Computed values

With r2SCAN meta-GGA, we obtain for Ca₂Pt₂Al [No. 71] (-0.75% uniaxial strain along [001]) a density of states N(E) averaged over approximately E_F ± 0.2 eV of 0.380 states/eV per atom, an elastic strain energy of 0.357 meV/atom and a uniaxial normal stress (compression negative) of -0.702 GPa. Calculations on La2Mg5Si3 [P4mm] with HSE06 hybrid DFT yield a density of states N(E) averaged over approximately E_F ± 0.2 eV of 0.277 states/eV per atom. Calculations on Ir₃AgCu₂ [No. 156] (-0.5% biaxial strain in the (10-10) plane) with DFT (PBEsol) yield a density of states N(E) averaged over approximately E_F ± 0.2 eV of 0.824 states/eV per atom, an elastic strain energy of 1.029 meV/atom and a direction-averaged in-plane stress σ_ip (positive for tension) of -2.196 GPa. With WC, we obtain for CuBeSe₂ [No. 122] (-0.5% uniaxial strain along [110]) a density of states N(E) averaged over approximately E_F ± 0.2 eV of 0.673 states/eV per atom. Calculations on UNiSn₂ [No. 129] with DFT (PBEsol) (remark: not the ground state) yield a density of states N(E) averaged over approximately E_F ± 0.2 eV of 1.781 states/eV per atom, a spin polarisation of the electronic states near the Fermi level of 46.50 %, a VRH shear modulus G of 43.64 GPa, an isotropic Young's modulus in the Voigt–Reuss–Hill (VRH) scheme of 113.3 GPa, a C11 of 153.0 GPa and a C12 of 97.39 GPa. Calculations on RuCoCuAl [No. 99] (+4.5% shear strain between [001] and [110]) with PBEsol+SOC yield a density of states N(E) averaged over approximately E_F ± 0.2 eV of 1.182 states/eV per atom, a maximum atom-resolved spin moment of 1.018 μB and a maximum absolute local orbital moment of 0.066 μB. Calculations on Ti₂Nb₂B₃ [No. 166] (on the lattice of Ti2Nb2C3) with OFR2 yield a density of states N(E) averaged over approximately E_F ± 0.2 eV of 0.710 states/eV per atom. Calculations on LiLaPt₂Al₂ [No. 164] with SCAN+rVV10 yield a density of states N(E) averaged over approximately E_F ± 0.2 eV of 0.582 states/eV per atom. With r2SCAN meta-GGA, we obtain for AgPt₇ [No. 166] (at 7.5 GPa) a density of states N(E) averaged over approximately E_F ± 0.2 eV of 1.435 states/eV per atom. With DFT (PBEsol), we obtain for L10 FeAu a density of states N(E) averaged over approximately E_F ± 0.2 eV of 0.957 states/eV per atom, a spin polarisation of the electronic states near the Fermi level of -72.89 % and a maximum atom-resolved spin moment of 2.840 μB. Measurements on FeAu (P4/mmm) find an ordered moment of 2.5 μB (film, for Fe). With r2SCAN meta-GGA, we obtain for RuIrNi₂Al₄ [No. 25] (+0.75% biaxial strain in the (001) plane) (remark: doubtful: the k-mesh, or the interpolation on it, may be too coarse) a density of states N(E) averaged over approximately E_F ± 0.2 eV of 0.412 states/eV per atom. With HSE06+D3(BJ), we obtain for W2SeTe3 [Pm] a density of states N(E) averaged over approximately E_F ± 0.2 eV of 0.112 states/eV per atom. With HSE06+D3(BJ), we obtain for RePtS₂Se₂ [No. 8] a density of states N(E) averaged over approximately E_F ± 0.2 eV of 0.475 states/eV per atom. With DFT (PBEsol), we obtain for Fe₂Pt₂PdNi₂ [No. 12] a density of states N(E) averaged over approximately E_F ± 0.2 eV of 0.912 states/eV per atom, a spin polarisation of the electronic states near the Fermi level of -49.79 % and a maximum atom-resolved spin moment of 2.850 μB. With DFT-LDA, we obtain for Hf₅ZrSe₃ [No. 146] (on the lattice of Hf5ZrS3) a density of states N(E) averaged over approximately E_F ± 0.2 eV of 0.238 states/eV per atom. With r2SCAN meta-GGA, we obtain for Sc3Se2S2 [C2/m] (+2% uniaxial strain along [010]) a density of states N(E) averaged over approximately E_F ± 0.2 eV of 0.434 states/eV per atom, an elastic strain energy of 2.742 meV/atom and a uniaxial normal stress (compression negative) of 2.005 GPa. Calculations on Si₅C₃ [No. 115] (at 6 GPa) with DFT-LDA (remark: doubtful) yield a density of states N(E) averaged over approximately E_F ± 0.2 eV of 0.227 states/eV per atom. With SCAN+rVV10, we obtain for ScVIr₆ [No. 123] (+0.75% shear strain between [100] and [001]) a density of states N(E) averaged over approximately E_F ± 0.2 eV of 0.705 states/eV per atom. With r2SCAN+SOC, we obtain for Ta4Mo3Ir [Pmmm] (+0.8% biaxial strain in the (001) plane) a density of states N(E) averaged over approximately E_F ± 0.2 eV of 0.538 states/eV per atom, an elastic strain energy of 2.427 meV/atom and a direction-averaged in-plane stress σ_ip (positive for tension) of 2.982 GPa. With r2SCAN meta-GGA, we obtain for BaIr₂Tl₅ [No. 71] (at 4.5 GPa) a density of states N(E) averaged over approximately E_F ± 0.2 eV of 0.421 states/eV per atom. Calculations on BaAlBr₆ [No. 225] (on the lattice of CaAlBr6) with HSEsol yield a density of states N(E) averaged over approximately E_F ± 0.2 eV of 0.932 states/eV per atom. Calculations on HfInSn [No. 63] with r2SCAN meta-GGA yield a density of states N(E) averaged over approximately E_F ± 0.2 eV of 0.455 states/eV per atom. With HSE06 hybrid DFT, we obtain for Ni₃Au₂CuSn₂ [No. 6] (+2.4% uniaxial strain along [100], other dimensions held) a density of states N(E) averaged over approximately E_F ± 0.2 eV of 0.352 states/eV per atom. Calculations on V₄CrMn [No. 123] (+2.4% biaxial strain in the (100) plane) with TPSS yield a density of states N(E) averaged over approximately E_F ± 0.2 eV of 0.849 states/eV per atom. Calculations on Hg3Cd2S5 [R-3m] with DFT-LDA (remark: doubtful) yield a density of states N(E) averaged over approximately E_F ± 0.2 eV of 0.351 states/eV per atom. Calculations on L12 TiAl3 [Pm-3m] (-1.5% biaxial strain in the (001) plane) with DFT-LDA yield a density of states N(E) averaged over approximately E_F ± 0.2 eV of 0.587 states/eV per atom and an average Fermi velocity of 5.171 10⁵ m/s. With HSE06 hybrid DFT, we obtain for Fe₂MnNi₄ [No. 44] a density of states N(E) averaged over approximately E_F ± 0.2 eV of 0.307 states/eV per atom, a spin polarisation of the electronic states near the Fermi level of -36.75 % and a maximum atom-resolved spin moment of 3.703 μB. Calculations on L21 TiCu₂Al (-2.4% biaxial strain in the (111) plane) with TM yield a density of states N(E) averaged over approximately E_F ± 0.2 eV of 0.408 states/eV per atom and an average Fermi velocity of 5.119 10⁵ m/s. With DFT (PBEsol), we obtain for MgNiGa [No. 107] (on the lattice of MgPdGa) a density of states N(E) averaged over approximately E_F ± 0.2 eV of 0.429 states/eV per atom, an average Fermi velocity of 6.014 10⁵ m/s, a VRH shear modulus G of 31.53 GPa, an isotropic Young's modulus in the Voigt–Reuss–Hill (VRH) scheme of 79.06 GPa, a C11 of 82.67 GPa and a C12 of 59.73 GPa. Calculations on AgAuO2 [Cmcm] with optB86b-vdW yield a density of states N(E) averaged over approximately E_F ± 0.2 eV of 0.144 states/eV per atom. With DFT-LDA, we obtain for Ru₃Ge [No. 225] (on the lattice of Co3Ge) a density of states N(E) averaged over approximately E_F ± 0.2 eV of 1.242 states/eV per atom and an average Fermi velocity of 2.603 10⁵ m/s. Calculations on K2Ag2CuPdS4 [Cm] (on the lattice of K2Na2CuPdS4) with r2SCAN meta-GGA (remark: doubtful: a control may not isolate what it is meant to, or may not be quite as described) yield a density of states N(E) averaged over approximately E_F ± 0.2 eV of 0.229 states/eV per atom.